{"formula": "NbO2", "sg": "P63/mmc, #194", "expt.": "NbO2 (I41/a): volume 11.59 Å³/atom (diffraction)", "xc": "r2SCAN", "volume [Å³ per atom]": 12.7}
{"formula": "Na2LiGaF6", "sg": "R3, #146", "xc": "r2SCAN", "volume [Å³ per atom]": 11.0}
{"formula": "CrVO4-type TiPO4", "expt.": "volume 11.09 Å³/atom (diffraction)", "xc": "r2SCAN+rVV10", "volume [Å³ per atom]": 11.0}
{"formula": "Li12CaGe4", "sg": "Im-3", "case": "no spin", "xc": "r2SCAN", "volume [Å³ per atom]": 24.3}
{"formula": "Cs2Nb3TcO12", "sg": "P21, #4", "xc": "r2SCAN", "volume [Å³ per atom]": 15.9}
{"formula": "Ba2Sr4N3H3", "sg": "Cm, #8", "xc": "r2SCAN+rVV10", "volume [Å³ per atom]": 20.7}
{"formula": "Zn2GeO4", "sg": "I-42m, #121", "expt.": "Zn2GeO4 (R-3): volume 13.41 Å³/atom (diffraction)", "xc": "r2SCAN", "volume [Å³ per atom]": 13.1}
{"formula": "Cs2Te3", "sg": "Cmc21, #36", "xc": "r2SCAN", "volume [Å³ per atom]": 47.0}
{"formula": "Li6Ca2MgO6", "sg": "R-3, #148", "xc": "r2SCAN", "volume [Å³ per atom]": 9.8}
{"formula": "MoBeSi", "sg": "P4/nmm", "xc": "r2SCAN", "volume [Å³ per atom]": 12.2}
{"formula": "CsNb3S6", "sg": "P1, #1", "xc": "r2SCAN", "volume [Å³ per atom]": 26.6}
{"formula": "Rh2BeH2", "sg": "I4/mmm, #139", "xc": "r2SCAN", "volume [Å³ per atom]": 8.0}